Relaxed structures from a DFT study of interstitial Li in SrTiO3 (Pm-3m)

They can include metastable forms and reference structures, such as a clean host or a free molecule. Learned potentials proposed many of the starting structures, and made any amorphous part.

A periodic cell (LiO36Sr12Ti12, charge +1), relaxed in r2SCAN with forces of up to 0.15 eV/Å left:
61
Lattice="3.9067 7.8133 3.9067 3.9067 3.9067 -7.8133 -3.9067 7.8133 -3.9067" pbc="T T T"
O 1.955 7.829 -9.76
Ti 1.941 9.754 -9.77
Ti 1.941 13.664 -9.763
Sr 3.883 7.781 -7.823
O 1.891 9.814 -7.829
Sr -0.023 11.716 -7.835
O 1.97 13.633 -7.827
Sr 3.885 15.638 -7.821
O 3.895 9.735 -5.952
Ti 1.936 5.853 -5.867
O 3.891 5.863 -5.851
O 1.942 7.816 -5.886
Ti 5.819 9.737 -5.888
Ti -1.975 9.769 -5.868
Ti 1.947 9.79 -5.893
O 5.795 11.725 -5.889
O -0.003 13.624 -5.893
Ti 1.937 13.666 -5.862
Ti 5.818 13.685 -5.892
O 1.893 15.623 -5.903
O 3.873 17.565 -5.916
O -1.955 7.815 -5.794
O 0.004 9.78 -5.811
O 1.984 11.723 -5.826
O 3.881 13.722 -5.833
Sr -0.008 3.927 -3.907
O -1.935 5.9 -3.907
O 1.942 5.873 -3.906
Li -1.969 7.82 -3.909
Sr 0.364 7.83 -3.895
Sr 3.939 7.805 -3.915
O -2.002 9.726 -3.913
O 2.029 9.744 -3.907
O 5.75 9.783 -3.913
Sr -0.009 11.697 -3.908
Sr 3.837 11.718 -3.909
Sr 7.417 11.69 -3.927
O 1.906 13.714 -3.899
O 5.844 13.659 -3.914
Sr 3.893 15.621 -3.895
O 1.987 17.534 -3.897
O 1.922 3.891 -1.964
O -1.983 7.812 -2.025
O 0.001 9.738 -2.014
O 1.92 11.733 -1.962
Ti 1.931 13.673 -1.965
O 3.894 13.673 -1.965
Ti 1.961 5.836 -1.933
O -0.001 5.878 -1.924
O 1.991 7.808 -1.932
Ti 5.831 9.732 -1.93
Ti 1.959 9.785 -1.937
O 3.889 9.797 -1.868
O -1.948 11.706 -1.949
O 5.842 11.717 -1.935
O -0.031 13.7 -1.901
O 1.996 5.831 -0.006
Sr -0.01 7.813 -0.025
Sr 3.886 7.804 0.016
O 1.881 9.796 -0.001
O 3.878 9.749 1.915

A periodic cell (LiO36Sr12Ti12, charge +1), relaxed in r2SCAN with forces of up to 0.20 eV/Å left:
61
Lattice="3.9067 7.8133 3.9067 3.9067 3.9067 -7.8133 -3.9067 7.8133 -3.9067" pbc="T T T"
Ti 1.9 9.768 -9.797
Ti 1.909 13.673 -9.788
O 1.88 11.734 -9.649
O 1.901 5.935 -7.823
Sr 3.873 7.451 -7.833
O 1.959 9.645 -7.831
Sr -0.034 11.735 -7.838
Sr 3.841 12.101 -7.815
O 1.937 13.823 -7.831
Sr 3.867 15.673 -7.84
O 3.864 9.703 -5.952
O 1.975 11.74 -6.002
Ti 1.881 5.854 -5.852
Ti -1.974 9.756 -5.904
O -0.031 9.833 -5.871
Ti 1.911 9.777 -5.881
Ti 5.821 9.77 -5.871
Ti 1.884 13.709 -5.855
Ti 5.819 13.679 -5.88
O 3.864 13.766 -5.874
O 3.873 17.533 -5.887
O 3.862 5.899 -5.847
O 1.858 7.808 -5.765
O 5.737 11.735 -5.789
O 1.841 15.644 -5.753
O 1.929 2.078 -3.919
O 1.88 5.743 -3.912
O -1.981 5.98 -3.912
Sr -0.042 7.824 -3.91
Sr 3.862 7.822 -3.94
O -2.017 9.638 -3.92
O 5.796 9.667 -3.935
O 1.958 9.897 -3.934
Sr -0.047 11.723 -3.924
Sr 3.873 11.738 -3.933
Sr 7.758 11.694 -3.928
O 1.909 13.575 -3.924
Sr 3.886 15.629 -3.937
O 1.977 7.837 -2.092
O 5.874 11.717 -2.072
O 1.986 15.629 -2.089
O 3.858 5.813 -1.972
Ti 1.917 5.868 -1.977
O -0.034 9.748 -2.002
Ti 1.932 9.787 -2.002
O 3.871 9.847 -1.952
Ti 5.804 9.782 -1.964
O 3.862 13.61 -1.968
O -0.049 13.749 -1.972
Ti 1.914 13.678 -1.984
O -0.038 5.943 -1.899
O 1.856 11.742 -1.873
O 1.851 3.907 -1.835
Li -0.018 5.876 -0.045
O 1.861 6.013 -0.023
Sr 3.84 7.833 -0.011
O 1.913 9.706 -0.019
Sr 3.85 11.713 0.002
O 1.951 3.915 1.795
O 3.866 9.691 1.932
O 1.987 11.728 1.851

A periodic cell (LiO78Sr26Ti26, charge +1), relaxed in r2SCAN:
131
Lattice="11.72 3.9067 0 0 11.72 -3.9067 3.9067 0 11.72" pbc="T T T"
O 1.958 7.823 -1.97
O 5.845 7.811 -1.954
Ti 9.774 9.758 -1.953
O 1.941 11.72 -2.018
O 9.752 11.716 -1.96
O 11.706 13.674 -1.982
O 0.003 5.867 -1.945
Ti 5.884 9.745 -1.932
O 7.824 9.739 -1.948
Ti 1.957 9.756 -1.947
O 3.918 9.783 -1.946
O 5.895 11.716 -1.945
O 7.811 13.681 -1.898
Ti 9.751 13.651 -1.928
O 1.932 1.898 -0.001
Sr 3.907 3.9 0.002
Sr 7.758 3.908 0.002
Sr 11.324 3.901 -0.003
O 1.962 5.868 -0.007
O 5.854 5.865 0.003
O 9.74 5.859 0.001
Sr 3.907 7.808 0.003
Sr 7.817 7.803 0.012
Sr 11.713 7.799 0.002
O 1.935 9.794 -0.012
O 5.881 9.754 0.004
O 9.762 9.77 0
Sr 3.913 11.718 -0.007
Sr 7.81 11.712 0.01
Sr 11.721 11.711 0.005
O 9.793 13.663 0.004
O 3.918 1.935 1.924
O 1.963 3.897 1.931
Ti 1.951 5.865 1.945
O 1.949 7.816 1.934
O 9.753 7.817 1.949
Ti 1.954 9.769 1.949
O 3.906 9.762 1.93
Ti 9.766 9.769 1.947
O 11.722 9.754 1.943
O 5.856 11.718 1.943
O 7.811 13.669 1.934
Ti 1.95 1.962 1.961
Ti 5.873 1.974 1.981
O 5.856 3.909 1.954
O 9.742 3.91 1.96
O 3.903 5.862 1.958
Ti 5.85 5.873 1.96
O 7.799 5.869 1.961
Ti 9.741 5.88 1.976
O 11.706 5.863 1.964
O 5.853 7.819 1.973
Ti 5.858 9.771 1.955
O 7.811 9.77 1.975
O 1.956 11.718 1.964
O 9.771 11.72 1.962
Ti 9.766 13.671 1.953
O 11.721 13.674 1.973
O 1.975 1.926 3.894
O 5.83 1.961 3.915
Sr 3.909 3.909 3.909
Sr 7.812 3.915 3.916
Sr 11.713 3.905 3.896
O 1.955 5.86 3.897
O 5.856 5.858 3.916
O 9.745 5.868 3.911
Sr 3.902 7.806 3.903
Sr 7.809 7.814 3.912
Sr 11.723 7.808 3.899
O 5.838 9.792 3.919
O 9.787 9.757 3.903
Sr 3.898 11.717 3.912
Sr 7.818 11.716 3.916
Sr 11.719 11.707 3.896
O 9.741 13.682 3.903
O 13.702 13.663 3.899
O 11.722 5.854 5.838
O 13.68 7.805 5.841
Ti 9.791 9.74 5.835
Ti 13.655 13.647 5.832
Ti 9.778 13.69 5.834
O 11.721 13.665 5.805
Ti 5.858 1.946 5.863
O 3.905 1.954 5.885
O 5.862 3.901 5.879
O 9.761 3.904 5.852
O 3.909 5.856 5.855
Ti 5.861 5.85 5.868
O 7.811 5.869 5.87
Ti 9.767 5.852 5.865
Ti 13.674 5.851 5.857
O 5.851 7.821 5.883
O 9.779 7.807 5.864
Ti 13.681 9.749 5.852
O 3.895 9.782 5.89
Ti 5.86 9.754 5.852
O 7.828 9.763 5.851
O 11.734 9.754 5.851
O 5.872 11.718 5.925
O 9.792 11.715 5.854
O 13.675 11.715 5.859
O 5.878 1.924 7.826
Sr 3.905 3.908 7.81
Sr 7.811 3.911 7.808
Sr 11.721 3.911 7.802
O 5.851 5.85 7.82
O 9.771 5.854 7.813
O 13.65 5.869 7.809
Sr 3.903 7.815 7.811
Sr 7.819 7.822 7.81
Sr 11.715 7.818 7.802
O 5.881 9.822 7.814
O 9.794 9.765 7.813
O 13.678 9.759 7.81
Li 5.859 11.723 7.814
Sr 8.208 11.718 7.815
Sr 11.772 11.713 7.811
O 9.824 13.669 7.814
O 13.614 13.675 7.813
Ti 13.647 5.876 9.744
O 3.894 1.936 9.758
O 7.826 1.949 9.795
Ti 5.853 1.959 9.759
O 5.855 3.895 9.783
O 9.78 3.908 9.774
O 13.637 3.908 9.758
Ti 5.859 5.857 9.767
O 7.81 5.851 9.758
Ti 9.758 5.863 9.766
O 11.709 5.885 9.763
O 13.688 7.813 9.768

A periodic cell (LiO78Sr26Ti26, charge +1), relaxed in r2SCAN:
131
Lattice="11.72 3.9067 0 0 11.72 -3.9067 3.9067 0 11.72" pbc="T T T"
O 1.976 7.815 -2.001
O 7.807 9.747 -1.972
Ti 1.96 9.769 -1.951
Ti 5.86 9.765 -1.955
Ti 9.759 9.765 -1.96
O 5.879 11.718 -2.008
O 11.729 13.643 -1.965
O 7.816 13.696 -1.95
Ti 9.774 13.667 -1.967
O 5.841 7.816 -1.901
O 3.912 9.787 -1.936
O 11.71 9.797 -1.945
O 1.93 11.719 -1.922
O 9.743 11.72 -1.907
O 1.947 1.917 0.001
O 5.868 2.004 0
Sr 3.9 3.905 -0.006
Sr 7.82 3.908 0.003
O 5.852 5.811 -0.001
O 1.942 5.908 0.003
O 9.771 5.898 -0.002
Sr 3.904 7.812 -0.004
Sr 7.812 7.807 0.009
Sr 11.71 7.819 0.004
O 1.961 9.732 0
O 9.736 9.724 0.009
O 5.885 9.821 0.008
Sr 3.903 11.719 -0.004
Sr 7.816 11.72 0.009
Sr 11.722 11.724 -0.004
O 9.781 13.73 -0.007
O 3.904 1.925 1.946
Ti 5.861 1.946 1.946
O 1.971 3.908 1.914
O 9.805 3.897 1.89
Ti 5.841 5.836 1.933
Ti 9.793 5.837 1.928
O 3.899 5.88 1.948
O 5.894 7.801 1.908
Ti 5.851 9.76 1.945
Ti 9.772 9.767 1.942
O 1.987 11.719 1.921
O 9.79 11.736 1.906
Ti 9.79 13.688 1.931
O 11.73 13.701 1.95
Ti 1.964 1.954 1.959
O 5.822 3.897 1.992
O 7.812 5.799 1.951
Ti 1.95 5.864 1.957
O 11.722 5.879 1.956
O 1.928 7.815 1.989
O 9.729 7.802 2.009
O 3.918 9.738 1.968
O 11.707 9.742 1.968
Ti 1.955 9.767 1.956
O 7.813 9.802 2.014
O 5.839 11.732 2.014
O 5.855 1.905 3.902
O 1.954 1.986 3.905
Sr 3.9 3.91 3.899
Sr 7.811 3.852 3.905
Sr 11.728 3.908 3.897
O 1.953 5.827 3.905
O 9.759 5.783 3.905
O 5.848 5.878 3.905
Sr 7.819 7.422 3.901
Sr 3.916 7.807 3.905
Sr 11.708 7.808 3.903
O 5.919 9.707 3.906
Li 7.82 9.767 3.898
O 9.71 9.831 3.904
Sr 3.915 11.725 3.907
Sr 11.708 11.726 3.905
Sr 7.8 12.112 3.913
O 9.777 13.655 3.906
O 13.672 13.709 3.907
Ti 5.834 1.964 5.843
O 7.817 1.965 5.85
O 5.858 3.905 5.807
O 9.787 7.804 5.797
O 7.814 9.735 5.795
O 3.919 9.791 5.842
O 11.707 9.798 5.843
O 5.896 11.732 5.804
O 13.698 11.72 5.822
O 3.901 1.983 5.86
O 9.768 3.909 5.912
O 3.896 5.834 5.863
Ti 5.832 5.843 5.88
O 7.81 5.849 5.869
Ti 9.789 5.845 5.873
O 11.724 5.833 5.858
Ti 13.671 5.86 5.858
O 5.838 7.799 5.902
O 13.638 7.815 5.89
Ti 5.854 9.766 5.866
Ti 9.772 9.768 5.866
Ti 13.668 9.767 5.854
O 9.732 11.734 5.905
Ti 9.784 13.694 5.877
O 11.727 13.655 5.864
Ti 13.676 13.67 5.853
O 5.866 2.032 7.814
Sr 3.897 3.905 7.819
Sr 11.724 3.903 7.817
Sr 7.812 3.96 7.811
O 5.845 5.806 7.818
O 13.671 5.827 7.813
O 9.771 5.911 7.816
Sr 3.904 7.81 7.814
Sr 7.808 7.812 7.801
Sr 11.721 7.813 7.814
O 9.741 9.713 7.802
O 5.892 9.809 7.801
O 13.664 9.803 7.811
Sr 3.915 11.715 7.806
Sr 7.812 11.727 7.803
Sr 11.721 11.721 7.814
O 13.683 13.625 7.808
O 9.803 3.918 9.726
O 13.695 7.815 9.732
O 3.903 1.935 9.762
Ti 5.831 1.978 9.789
O 7.814 2.015 9.768
O 5.82 3.918 9.828
O 13.656 3.906 9.805
O 7.81 5.839 9.762
Ti 5.851 5.867 9.777
Ti 9.764 5.864 9.77
O 11.722 5.889 9.774
Ti 13.661 5.86 9.758

A periodic cell (LiO36Sr12Ti12, charge +1), relaxed in HSE06:
61
Lattice="3.9067 7.8133 3.9067 3.9067 3.9067 -7.8133 -3.9067 7.8133 -3.9067" pbc="T T T"
Ti 1.941 9.754 -9.771
Ti 1.939 13.665 -9.763
Sr 3.881 7.779 -7.823
O 1.894 9.809 -7.831
Sr -0.022 11.717 -7.838
O 1.969 13.636 -7.829
Sr 3.882 15.641 -7.821
Ti 1.936 5.853 -5.866
O 3.89 5.864 -5.851
O 1.941 7.816 -5.882
O 3.895 9.736 -5.948
Ti 5.817 9.735 -5.89
Ti -1.976 9.769 -5.867
Ti 1.947 9.791 -5.895
O 5.795 11.725 -5.884
O -0.003 13.625 -5.89
Ti 1.937 13.666 -5.863
Ti 5.818 13.685 -5.894
O 1.892 15.623 -5.895
O 3.871 17.562 -5.911
O -1.954 7.815 -5.789
O 0.006 9.782 -5.818
O 1.984 11.723 -5.83
O 3.88 13.72 -5.836
Sr -0.007 3.931 -3.906
O -1.938 5.909 -3.907
O 1.94 5.871 -3.905
Li -1.969 7.819 -3.909
Sr 0.391 7.832 -3.895
Sr 3.937 7.807 -3.915
O -1.999 9.719 -3.914
O 2.025 9.751 -3.905
O 5.758 9.781 -3.914
Sr -0.008 11.694 -3.907
Sr 3.842 11.717 -3.908
Sr 7.392 11.69 -3.927
O 1.908 13.709 -3.897
O 5.846 13.66 -3.913
Sr 3.894 15.619 -3.893
O 1.983 17.536 -3.896
O -1.954 3.924 -1.953
O 1.925 3.889 -1.959
O -1.982 7.812 -2.031
O 0.002 9.74 -2.007
O -1.951 11.705 -1.957
O 1.923 11.735 -1.956
Ti 1.932 13.673 -1.964
O 3.896 13.67 -1.968
Ti 1.961 5.836 -1.931
O 0 5.876 -1.924
O 1.989 7.809 -1.935
Ti 5.831 9.729 -1.929
Ti 1.961 9.786 -1.935
O 3.889 9.796 -1.872
O 5.844 11.718 -1.94
O -0.031 13.699 -1.905
O 1.993 5.834 -0.006
Sr -0.009 7.812 -0.027
Sr 3.883 7.804 0.017
O 1.883 9.791 0
O 3.877 9.75 1.916

A periodic cell (LiO36Sr12Ti12, net moment 1 μB), relaxed in HSE06 with forces of up to 0.12 eV/Å left:
61
Lattice="3.9067 7.8133 3.9067 3.9067 3.9067 -7.8133 -3.9067 7.8133 -3.9067" pbc="T T T"
O 1.953 7.834 -9.764
Ti 1.941 9.756 -9.768
Ti 1.942 13.665 -9.764
Sr 3.881 7.782 -7.824
O 1.892 9.813 -7.829
Sr -0.024 11.716 -7.834
O 1.969 13.632 -7.83
Sr 3.883 15.635 -7.819
Ti 1.936 5.853 -5.866
O 3.891 5.864 -5.851
O 1.938 7.816 -5.885
O 3.895 9.734 -5.949
Ti 5.818 9.739 -5.892
Ti -1.975 9.769 -5.869
Ti 1.95 9.792 -5.893
O 5.796 11.727 -5.89
O -0.002 13.626 -5.892
Ti 1.938 13.667 -5.862
Ti 5.817 13.687 -5.893
O 1.895 15.625 -5.898
O 3.871 17.566 -5.915
O 1.939 3.906 -5.844
O -1.956 7.815 -5.791
O 0.007 9.778 -5.812
O 1.981 11.723 -5.833
O 3.881 13.721 -5.833
Sr -0.005 3.925 -3.907
O -1.936 5.903 -3.905
O 1.941 5.873 -3.908
Li -1.969 7.82 -3.909
Sr 0.393 7.831 -3.888
Sr 3.944 7.807 -3.91
O -2.001 9.723 -3.915
O 2.025 9.745 -3.904
O 5.754 9.781 -3.914
Sr -0.008 11.699 -3.91
Sr 3.832 11.715 -3.914
Sr 7.387 11.688 -3.934
O 1.906 13.713 -3.895
O 5.846 13.658 -3.911
Sr 3.894 15.618 -3.896
O 1.986 17.533 -3.896
O 1.924 3.887 -1.962
O -1.983 7.814 -2.028
O 0.001 9.742 -2.011
O -1.952 11.706 -1.952
O 1.923 11.735 -1.959
Ti 1.93 13.673 -1.963
O 3.895 13.672 -1.965
Ti 1.963 5.834 -1.932
O -0.001 5.876 -1.925
O 1.989 7.808 -1.932
Ti 5.829 9.73 -1.929
Ti 1.96 9.784 -1.932
O 3.889 9.798 -1.872
O -0.031 13.696 -1.902
O 1.995 5.828 -0.007
Sr -0.007 7.813 -0.024
Sr 3.882 7.802 0.014
O 1.883 9.797 0.001
O 3.878 9.751 1.916

A periodic cell (LiO36Sr12Ti12, charge +1), relaxed in DD-RSH-CAM:
61
Lattice="3.9067 7.8133 3.9067 3.9067 3.9067 -7.8133 -3.9067 7.8133 -3.9067" pbc="T T T"
O 1.949 7.832 -9.769
Ti 1.941 9.756 -9.772
Ti 1.939 13.664 -9.765
Sr 3.88 7.778 -7.824
O 1.9 9.806 -7.832
Sr -0.022 11.717 -7.839
O 1.964 13.638 -7.83
Sr 3.881 15.642 -7.822
Ti 1.936 5.854 -5.866
O 3.888 5.864 -5.851
O 1.939 7.816 -5.879
O 3.895 9.739 -5.942
Ti 5.818 9.735 -5.892
Ti -1.976 9.768 -5.866
Ti 1.948 9.792 -5.897
O 5.799 11.725 -5.881
O -0.004 13.628 -5.886
Ti 1.937 13.667 -5.863
Ti 5.819 13.687 -5.895
O 1.894 15.623 -5.892
O 3.87 17.562 -5.906
O -1.956 7.814 -5.783
O 0.007 9.782 -5.824
O 1.982 11.723 -5.834
O 3.881 13.717 -5.84
Sr -0.006 3.932 -3.906
O -1.941 5.915 -3.906
O 1.939 5.872 -3.905
Li -1.969 7.818 -3.909
Sr 0.396 7.834 -3.893
Sr 3.938 7.808 -3.914
O -1.995 9.712 -3.914
O 2.017 9.752 -3.905
O 5.766 9.78 -3.914
Sr -0.006 11.693 -3.907
Sr 3.841 11.716 -3.91
Sr 7.387 11.688 -3.929
O 1.912 13.707 -3.896
O 5.847 13.66 -3.913
Sr 3.893 15.619 -3.892
O 1.976 17.538 -3.895
O 1.928 3.888 -1.957
O -1.981 7.813 -2.036
O 0.002 9.744 -2
O -1.956 11.705 -1.96
O 1.928 11.735 -1.953
Ti 1.933 13.673 -1.963
O 3.897 13.669 -1.968
Ti 1.961 5.835 -1.93
O 0 5.873 -1.925
O 1.985 7.809 -1.938
Ti 5.831 9.729 -1.927
Ti 1.96 9.787 -1.933
O 3.889 9.793 -1.878
O 5.845 11.718 -1.944
O -0.031 13.694 -1.912
O 1.987 5.836 -0.007
Sr -0.009 7.813 -0.028
Sr 3.882 7.803 0.019
O 1.889 9.789 0
O 3.877 9.753 1.917

A periodic cell (LiO36Sr12Ti12, net moment 1 μB), relaxed in DD-RSH-CAM:
61
Lattice="3.9067 7.8133 3.9067 3.9067 3.9067 -7.8133 -3.9067 7.8133 -3.9067" pbc="T T T"
Ti 1.942 9.756 -9.77
Ti 1.939 13.665 -9.766
Sr 3.879 7.778 -7.823
O 1.901 9.809 -7.833
Sr -0.02 11.721 -7.837
O 1.968 13.638 -7.833
Sr 3.88 15.643 -7.821
Ti 1.936 5.854 -5.866
O 1.935 7.814 -5.882
O 3.892 9.739 -5.941
Ti 5.818 9.736 -5.894
Ti -1.975 9.768 -5.867
Ti 1.947 9.79 -5.895
O 5.798 11.723 -5.888
O -0.004 13.63 -5.886
Ti 1.936 13.667 -5.864
Ti 5.818 13.687 -5.893
O 1.898 15.625 -5.889
O 3.872 17.562 -5.902
O 1.943 3.906 -5.844
O 3.889 5.866 -5.85
O -1.959 7.814 -5.783
O 0.006 9.785 -5.823
O 1.98 11.721 -5.837
O 3.881 13.715 -5.839
Sr -0.006 3.931 -3.907
O -1.94 5.915 -3.906
O 1.938 5.869 -3.909
Li -1.968 7.819 -3.91
Sr 0.399 7.834 -3.888
Sr 3.946 7.807 -3.911
O -1.996 9.711 -3.914
O 2.017 9.754 -3.906
O 5.763 9.775 -3.914
Sr -0.008 11.694 -3.908
Sr 3.833 11.714 -3.91
Sr 7.381 11.685 -3.935
O 1.91 13.707 -3.894
O 5.848 13.661 -3.911
Sr 3.895 15.617 -3.891
O 1.977 17.538 -3.894
O -1.958 3.927 -1.958
O 1.928 3.886 -1.957
O -1.978 7.813 -2.038
O 0 9.749 -1.999
O -1.96 11.702 -1.961
O 1.929 11.738 -1.953
Ti 1.932 13.673 -1.96
O 3.897 13.667 -1.969
Ti 1.962 5.835 -1.931
O -0.002 5.872 -1.923
O 1.984 7.81 -1.934
Ti 5.831 9.731 -1.929
Ti 1.961 9.786 -1.93
O 3.892 9.793 -1.879
O -0.03 13.69 -1.915
O 1.989 5.831 -0.006
Sr -0.007 7.814 -0.025
Sr 3.88 7.802 0.014
O 1.887 9.793 0
O 3.879 9.754 1.914
